Computed values

Task: estimate the DFT (r2SCAN) result for the Ge2Si(11-20) surface (space group P3m1) (slab thickness 4.0 Å, H-passivated).
Answer: E_vac − E_CBM 2.7 eV

Task: estimate the PBE+D3 result for an atomically thin sheet of berndtite (tin disulfide) (space group P-3m1) (N = 4 layers).
Answer: valence band maximum below the vacuum level 6.8 eV
In experiments on SnS2 (P-3m1), the ionisation energy is 6.44 eV (single crystal, 300 K, slight surface contamination, possible band bending, XPS).

Task: estimate the DFT (PBE) result for a (001) slab of vanadium dioxide(R) (d_slab = 5.7 Å).
Answer: density of states N(E) averaged over approximately E_F ± 0.2 eV 0.495 states/eV per atom, electron spin polarization in an energy window around E_F 99.21 % and maximum local spin moment 1.124 Bohr magnetons

Task: estimate the r2SCAN+D3(BJ) result for a sheet of HfZrS2Se2 (space group Cm) (2 layers) (remark: doubtful).
Answer: conduction-band effective mass 0.42 mₑ

Task: estimate the DFT (PBEsol) result for TaNbAsP (space group Imm2) (remark: without LO-TO splitting).
Answer: ω_max(Γ) 383 cm^-1

Q: What does DFT (LDA) give for Mo replacing Sb in Sb2AsPO10 (space group C2) (sublattice concentration 1/4)?
A: The calculated largest spacing between adjacent energy levels near the Fermi level is 2.034 eV and the calculated gap between the highest occupied and lowest unoccupied levels is 0.000 eV.

Task: estimate the DFT (LDA) result for aluminum arsenide (space group Cmc21).
Answer: mass per unit volume 3.781 g/cm3 and average nearest-neighbor distance around Al (CN = 4) 2.441 angstrom
As measured, AlAs (zincblende, F-43m) has a density of 3.7 g/cm³ (298 K).

Task: estimate the DFT (PBE) result for FeCoPtNi (space group Cm).
Answer: magnetic moment 1.3 Bohr magnetons per atom
Experimentally, Fe0.25Co0.25Ni0.25Pt0.25 (alloy, Fm-3m) has a saturation moment per atom of 1.456 μB (50 K, isothermal magnetization curve).